First-principles data

Compound & Space group & Method & Remark & Theoretical electronic band gap [eV] & experiment \\
\hline
RbBF4 & F-43m, No. 216 & hybrid DFT (HSE06) & - & 9.50 & - \\
TiTe & P63/mmc, No. 194 & DFT (r2SCAN) & - & 0.00 & - \\
HfOBr2 & Imm2 & r²SCAN+rVV10 & - & 2.65 & - \\
Ca2Pd2Pt2As3 & I-4m2 & DFT (r2SCAN) & - & 0.00 & - \\
LiTaO2F2 & I-4m2 & hybrid DFT (HSE06) & - & 3.96 & - \\
BaHfAs2O6 & P-3m1, No. 164 & DFT (PBEsol) & - & 2.82 & - \\
CdSn4Te5 & P3m1 & HSE06 with spin-orbit coupling & - & 0.42 & - \\
BaHgS2 & Cmc21, No. 36 & hybrid DFT (HSE06) & - & 1.99 & - \\
Cs2CaSiO4 & P21/m & DD-r²SCANH with spin-orbit coupling & - & 7.45 & - \\
SbF3 & Pnma, No. 62 & hybrid DFT (HSE06) & - & 5.76 & SbF3 (Ama2): optical gap 4.3 eV (UV-vis-NIR absorption edge) \\
Cu2Ga2Te3S & C2, No. 5 & hybrid DFT (HSE06) & - & 1.48 & - \\
KNaO & F-43m & DFT (r2SCAN) & - & 2.25 & - \\
K3Sb & P63/mmc & r²SCAN+rVV10 & - & 0.79 & band gap 1.1 eV (α) \\
DyBiThO2 & P4/nmm, No. 129 & DFT (r2SCAN) & 4f levels left out & 0.46 & - \\
MgZnGa & P63mc, No. 186 & DFT (PBEsol) & - & 0.00 & - \\
CsCd(NO2)3 & R3, No. 146 & DFT (r2SCAN) & - & 2.81 & - \\
tetragonal BaNi2P4 & - & r²SCAN+rVV10 & - & 0.00 & - \\
LiScO2 & I41/amd, No. 141 & hybrid DFT (HSE06) & - & 5.75 & - \\
Ca2Ti3O8 & Cmm2 & DFT (r2SCAN) & - & 3.19 & - \\
LiTlSe2 & I-4m2, No. 119 & G0W0 with spin-orbit coupling & - & 1.18 & - \\
LaOBr & P4/nmm, No. 129 & DFT (PBEsol) & - & 3.56 & optical gap 5.35 eV (powder, diffuse reflectance edge) \\
Th2PNF2 & P4/nmm, No. 129 & DFT (r2SCAN) & - & 0.17 & - \\
GaAlO3 & R-3 & an optimally tuned hybrid with spin-orbit coupling & - & 7.31 & GaAlO3 (alloy, R-3c): band gap 6.45 eV (film, XPS energy-loss onset) \\
Na2ZnS2 & Ibam, No. 72 & hybrid DFT (HSE06) & - & 3.49 & - \\